Computed values

| formula | space group | system | theory | remark | result | experiment |
|---|---|---|---|---|---|---|
| tetragonal RbLaAu<sub>4</sub>O<sub>8</sub> | I-4 | (001)-plane biaxial strain: -3.6% | DFT (PBEsol) | - | E<sub>strained</sub> − E<sub>unstrained</sub> 18.16 meV per atom; ⟨σ<sub>∥</sub>⟩ (tension positive) -5.574 GPa | - |
| KScTi2O6 | P4/mmm | - | DFT (PBE) | - | formation enthalpy -2.80 eV per atom | - |
| orthorhombic PtPdSi<sub>2</sub> | Pmc2<sub>1</sub> | - | MACE-MPA-0 (machine-learned potential) | - | volume per atom 15.0 Å³ per atom | - |
| rhombohedral SnCdSTe | R3m | - | DFT (PBE) | doubtful | c lattice constant 20.77 Å | - |
| L10 AuCu | P4/mmm | - | DFT (PBE) | - | volume per atom 15.0 Å³ per atom | volume 14.39 Å³/atom (diffraction) |
| ZrTi3O8 | P2/m | +3% biaxial strain in the (100) plane | GFN1-xTB (tight binding) | - | electron band mass 1.70 m_e | - |
| rhombohedral CaZnSeTe | R3m | - | PET-OMat-S (machine-learned potential) | - | formation enthalpy -1.07 eV per atom | - |
| Hf3Zr2C2N3 | Cm | - | DFT (PBE) | - | cell parameter a 10.80 Å; lattice parameter b 3.258 Å; c lattice constant 7.991 Å; mass density 10.65 g cm⁻³; average distance from each atom to its closest neighbor 2.279 Å; β (conventional cell) 119.6 degrees | - |